{"formula": "Al₃GaP₄", "sg": "Cm", "xc": "PET-MAD-S 1.6 (machine-learned potential)", "volume [Å³ per atom]": 20.5}
{"formula": "InGa₄AlP₆", "sg": "P3m1", "xc": "GFN1-xTB (tight binding)", "volume [Å³ per atom]": 22.8}
{"formula": "Nb₂TiVO₈", "sg": "C2/m", "xc": "PET-OMat-S (machine-learned potential)", "volume [Å³ per atom]": 11.6}
{"formula": "CoNi₃GeSi₃", "sg": "Pm", "case": "ε_biax = -2.4% in the (001) plane", "xc": "MACE-MPA-0 (machine-learned potential)", "volume [Å³ per atom]": 12.1}
{"formula": "GaInAl2N4", "sg": "P4/mmm", "case": "at 2 GPa", "xc": "DFT (PBEsol)", "volume [Å³ per atom]": 9.8}
{"formula": "EuH₂", "sg": "Pnma", "xc": "SevenNet-l3i5+D3(BJ) (machine-learned potential)", "volume [Å³ per atom]": 12.9, "measured": "volume 14.20 Å³/atom (diffraction)"}
{"formula": "CuPt-type CuGaS₂", "xc": "PET-OMat-S (machine-learned potential)", "volume [Å³ per atom]": 17.7, "measured": "CuGaS2 (I-42d): volume 18.72 Å³/atom (diffraction)"}
{"formula": "SnHfSi2O8", "sg": "Imm2", "case": "+1.6% biaxial strain in the (001) plane", "xc": "PET-OMAD-S (machine-learned potential)", "volume [Å³ per atom]": 10.3}
{"formula": "Ag3Pt", "sg": "Pm-3m", "xc": "DFT (PBEsol)", "volume [Å³ per atom]": 16.1}
{"formula": "In₄Al₂P₃Sb₃", "sg": "P3m1", "case": "+2.25% strain applied along the [0001] axis", "xc": "DFT (PBE)", "volume [Å³ per atom]": 29.8}
{"formula": "AgCu₂Al", "sg": "R3m", "case": "at p = 6 GPa", "xc": "DFT (r2SCAN)", "volume [Å³ per atom]": 13.1}
{"formula": "PdNiGeSi", "sg": "P4mm", "case": "-0.8% biaxial strain in the (100) plane", "xc": "DFT (PBEsol)", "volume [Å³ per atom]": 13.4}